DFT results

crystal; symmetry; case; functional; remark; calculated band gap [eV]; measured
MgLa2HfO6; R3; -; HSE06 hybrid DFT; -; 6.37; -
AlPS₂; P2/c, monoclinic; -; OFR2; -; 0.00; -
Li₂MgGeTe₄; I4̄, tetragonal; -; HSE06 hybrid DFT; -; 1.96; -
Ge₃Sn₂SeTe₄; Imm2, orthorhombic; under biaxial strain of +2% in the (001) plane; DFT-LDA; doubtful: the gap is so narrow that the bands may be crossed or inverted; 0.07; -
Cd₂AuZn₃; R3̄m, rhombohedral; under biaxial strain of -1% in the (0001) plane; DFT (PBEsol); -; 0.00; -
germanium monoxide (GeO); -; two-dimensional crystal; WC; -; 2.06; -
Ta2GaGe; P63/mmc; -; r2SCAN meta-GGA; -; 0.00; -
BaSrPb₂S₄; P2/m, monoclinic; -; DFT-LDA; -; 1.46; -
AgBi₃S₅; C2/m, monoclinic; under biaxial strain of -1.5% in the (100) plane; HSE06 hybrid DFT; -; 1.17; unstrained AgBi3S5 (C2/m): band gap 0.6 eV (polycrystal, 295 K, diffuse reflectance absorption edge)
SrLaRu₂Ge₂; P4mm, tetragonal; shear strain of +4.5% between the [100] and [001] directions; HISS; -; 0.00; -
perovskite cadmium titanate; Pnma, orthorhombic; -; HSE06 hybrid DFT; -; 3.71; band gap 2.8 eV (powder, diffuse reflectance)
C₅H₆IN₃O₂; P2₁2₁2₁, orthorhombic; at 1 GPa; HSE06+D3(BJ); -; 2.57; C5H6IN3O2 (P212121) at ambient pressure: optical gap 2.53 eV (UV-Vis transmission cutoff)
C₁₆H₄Cl₄N₄; P1̄, triclinic; -; rVV10; -; 1.55; -
K₂CdGe; Cmcm, orthorhombic; constrained to the K₂CdSn lattice; HSE06 hybrid DFT; -; 0.31; -
C₆H₁₂N₂O₈; P1̄, triclinic; at 6 GPa; HSE06+D3; -; 5.26; -
MnI2; C2/m; on the lattice of MnAt2; HSE06+D3(BJ); -; 3.43; MnI2 (P-3m1): band gap 4.4 eV (film, 1 layer, scanning tunnelling microscopy and spectroscopy)
O3-lithium chromium oxide; -; -1.6% [0001] uniaxial strain; HSE03; not the ground state; 3.79; -
Cu₄GeTe₅; R3̄m, rhombohedral; -; DFT (PBEsol); -; 0.00; -
MgCdSn₄O₆; Pm, monoclinic; +2% equibiaxial strain in (001), other strain components zero; HSE06+D3(BJ); -; 1.05; -
MnFeCo2Ni6; P21/m; -; HISS; -; 0.00; -
LaWO₄; C2/c, monoclinic; +2% equibiaxial strain in (010), other strain components zero; DFT (PBEsol); -; 0.00; -
C₁₈H₁₆N₂S₄; P1̄, triclinic; -; HSE06+D3; -; 1.52; -
manganese hexafluorotitanate (MnTiF₆); Fm3̄m, cubic; under biaxial strain of -1.5% in the (111) plane; DD-r²SCANH; -; 5.68; -
AgZnCdTlS₄; Ama2, orthorhombic; -; CAM-B3LYP; -; 3.97; -
YScInN₃; Imm2, orthorhombic; +0.75% [001] uniaxial strain; MS2; -; 1.42; -
WS2; -; sheet, -1% biaxial strain in its plane; GFN1-xTB (tight binding); -; 2.34; -
Ca5Cd4Al; P4/mmm; -; HSE06 hybrid DFT; -; 0.00; -
Cu₃SbSe₄; Pmm2, orthorhombic; -; HSE06 hybrid DFT; -; 0.00; Cu3SbSe4 (I-42m): band gap 0.31 eV
KCoBr₃; P6₃/mmc, hexagonal; ferromagnetically ordered; HSE06 hybrid DFT; -; 2.49; -
Ta₅Cr₃; P4/mmm, tetragonal; -; r2SCAN meta-GGA; -; 0.00; -
Ca₃Cd₂Ge₄; C2/m, monoclinic; -; MS-B86bl; -; 0.00; -
Fe₂Rh₃Pt₂; C2/m, monoclinic; -; DFT (PBEsol); not the ground state; 0.00; -